hexagonal LiO [P63/mmc], (11-20) surface, 7.9 Å film by GGA-PBE -> mean distance to the nearest neighbour 1.752 Å, distance between the film's outermost nuclei 6.340 Å, shortest distance between two atoms 1.545 Å
delafossite PdCoO2 by LDA -> mean Fermi velocity 4.797 10⁵ m/s
WCrN2 [R3] by optB86b-vdW -> calculated band gap 0.0 eV
CsCl-type CsI, (110) slab, 12.7 Å film by LDA (remark: doubtful: it includes the strain energy of another functional's geometry) -> surface energy 0.2 J/m2
defect stannite ZnIn2Se4, (101) slab, 15.3 Å film by HSE06@PBE -> calculated smallest direct gap 1.775 eV [measured: ZnIn2Se4 (I-42m): band gap = 2.0 eV (film, 295 K, optical absorption)]
Hg3O2Cl2 [P2_1/c], (001) slab, 12.8 Å film by GGA-PBE (remark: doubtful: the cells may differ in a second way, such as a distortion that only some of them made, so their differences needn't come from the stated change) -> calculated band gap 1.1 eV
Ba7Ga4As9 [Pmmn], neutral As vacancy (site 5 of 5), 40-atom cell, from the pure elements by PET-OMAD-S (machine-learned potential) -> formation energy 1.6 eV
Y4InAlN6 [P3m1], neutral In on the Y site (site 4 of 4), 36-atom cell by GGA-PBEsol -> mean outward shift of the defect site's first shell of neighbours -0.020 Å, largest shift of a host atom 0.163 Å
Ba3SrMo4O16 [P1], neutral O vacancy (site 7 of 16), 24-atom cell, from the pure elements by GGA-PBEsol -> formation energy 5.2 eV
NbMoSi4 [Cmmm], (100) slab, 4.6 Å film by GGA-PBE -> mean distance to the nearest neighbour 2.519 Å, distance between the film's outermost nuclei 2.653 Å, shortest distance between two atoms 2.478 Å
TaMoCN [P3m1], Bi substituting for Ta (next to 6 C), 1 in 8 by r²SCAN -> substitution energy 7.2 eV
Mo3Sn [P6_3/mmc], (0001) slab, 4.7 Å film by PW91 -> calculated band gap 0.0 eV
ordered GaSe0.5S0.5 [P-6m2] by HSE06@PBE -> calculated widest gap near the Fermi level 2.007 eV, calculated gap between filled and empty levels 2.007 eV
MgCdZnTe3 [P3m1] by HSE06@PBE -> calculated widest gap near the Fermi level 1.756 eV, calculated gap between filled and empty levels 1.756 eV
ordered Zr0.5Ti0.5O2 [P2/c], (001) slab, 12.7 Å film by GGA-PBEsol -> surface energy 1.1 J/m2
NbS2 [P63/mmc], neutral Nb vacancy, 24-atom cell, S-rich by optB86b-vdW (remark: doubtful: it includes the strain energy of another functional's geometry) -> formation energy 2.0 eV
ordered In0.2Ga0.8P [I-4] by r²SCAN -> calculated band gap 1.9 eV
CoNiSi2 [Pmc2_1], (010) slab, 5.7 Å film by GGA-PBE (remark: doubtful: it includes the strain energy of another functional's geometry) -> surface energy 3.1 J/m2
PbSb2Te4 [R-3m] by rev-vdW-DF2 -> formation energy -0.2 eV/atom
Ti3O2 [R-3c] by PBE+D2 (remark: doubtful) -> density of states within about 0.2 eV of the Fermi level 0.314 states/eV per atom
NbW3Se8 [P-6m2], I atom occupying a Se lattice site (site 2 of 4), 1 in 24 by optB88-vdW -> density of states within about 0.4 eV of the Fermi level 0.291 states/eV per atom
trirutile Fe2TeO6, (001) slab, 9.0 Å film by GGA-PBE (remark: not the ground state) -> electron affinity 5.4 eV
fluorite-type NiSi2, (111) slab, 15.6 Å film by LDA (remark: doubtful: it includes the strain energy of another functional's geometry) -> surface energy 1.3 J/m2
ordered InP0.25As0.75 [Pmm2], Te atom occupying an As lattice site (site 1 of 2), 1 in 12 by revPBE (remark: doubtful: it includes the strain energy of another functional's geometry) -> substitution energy 0.4 eV